Calculated properties

Sb2Te3 (R-3c) by DFT-PBEsol => E_form 0.01 eV/atom; vs observed: Sb2Te3 (rhombohedral, R-3m): formation enthalpy = -56.5 kJ/mol (298 K)
Lu6CN2 (C2/m) by MACE-MPA-0 (machine-learned potential) (remark: without LO-TO splitting) => highest phonon wavenumber at q = 0 (without LO–TO splitting) 455 cm⁻¹
Ti4SnN2 (Cmcm) by DFT-r2SCAN => mean atomic volume 13.3 A^3/atom
Ca3PtPd8 (R-3m) by TM => mean atomic volume 18.1 A^3/atom
K2BaMnV2O8 (P-3m1), ε_biax = +1% in the (11-20) plane by DFT-PBEsol => mean atomic volume 14.6 A^3/atom; vs observed: unstrained K2BaMnV2O8 (P-3m1): volume = 15.02 Å³/atom (293 K, diffraction)
LiNbO2 (P6_3/mmc), uniaxial strain ∥ [1-100]: -1.5% by DFT-HSE06 => a-axis length 2.860 Å, lattice parameter c 10.43 Å, ρ 5.870 g/cm³, mean nearest-neighbor separation 2.087 Å, d_min(Nb–first shell) 2.106 Å, maximum first-shell bond length around niobium 2.123 Å; vs observed: unstrained LiNbO2 (P63/mmc): a = 2.921, c = 10.459 Å (diffraction)
TiFe4In (F-43m) by DFT-r2SCAN (remark: doubtful) => magnetic moment per atom 1.28 μB/atom
SnMoS4, 2D sheet, biaxial in-plane strain ε = +1.6% by HSE12s => E_vac − E_CBM 6.04 eV
PtPd2Au (P4/mmm), +2% biaxial strain in the (001) plane by DFT (LDA) => mean atomic volume 15.0 A^3/atom
Pd3Se2 (R32) by DFT (LDA) => DOS within ~0.2 eV of EF 0.378 states/eV per atom
double perovskite Sr2NiWO6 (I4/m), uniaxial strain ∥ [001]: +2% by HSEsol => calculated band gap 3.77 eV; vs observed: Sr2NiWO6 (I4/m): optical gap = 3.17 eV (from a Tauc plot for direct transitions, at room temperature, by diffuse reflectance, on a powder)
AgCu4NiSn2 (Pmm2), uniaxial strain ∥ [010]: -3% by DFT-r2SCAN => calculated band gap 0.00 eV
Rb5AgO2Te (P4/mmm) by MACE-MPA-0 (machine-learned potential) => lowest zone-centre optic mode frequency (negative when imaginary) 40.78 cm⁻¹
RhPtCuAl3 (Pmm2) by BEEF-vdW => mean atomic volume 17.0 A^3/atom
wolframite-type NiMoO4 (P2/c) by DFT-r2SCAN => strong-absorption onset (α = 10 μm⁻¹) 2.375 eV, spectral reflectance at 589 nm 28.82 %, optical constant n at 589 nm 3.298, k at 589 nm 0.243, optical constant n at 193 nm 1.936, k at 193 nm 1.281
87R-SiC (R3m), ε_biax = -2.4% in the (11-20) plane by DFT-r2SCAN => E_strained − E_unstrained 21.99 meV/atom, average in-plane stress (tensile positive) -14.60 GPa
Cs3RbF4 (Im-3m) by DFT (LDA) => CBM effective mass 0.40 m₀
Sc4RuCo (I422), at a pressure of 4 GPa by DFT-HSE06 => bulk modulus K 112 GPa
C6H16ClN (P31c), at a pressure of 0.5 GPa by r²SCAN+D3(BJ) => lowest zone-centre optic mode frequency (negative when imaginary) 44.10 cm⁻¹
PtTi (C2/m) by RPA@r²SCAN (remark: doubtful: it includes the strain energy of another functional's geometry) => energy per atom referenced to the P213 structure -51.10 meV/atom
InGa3As3Sb (R3m) by MACE-MPA-0 (machine-learned potential) => bulk modulus K 48 GPa
Na3ScF6 (Fm-3m) by DFT-HSE06 => calculated band gap 7.74 eV
trigonal Se, uniaxial strain ∥ [11-20]: +4.5% by r²SCAN+D3(BJ) => lowest zone-centre optic mode frequency (negative when imaginary) 103.6 cm⁻¹
PbSi8C (R3m) by DFT-PBEsol => calculated band gap 0.00 eV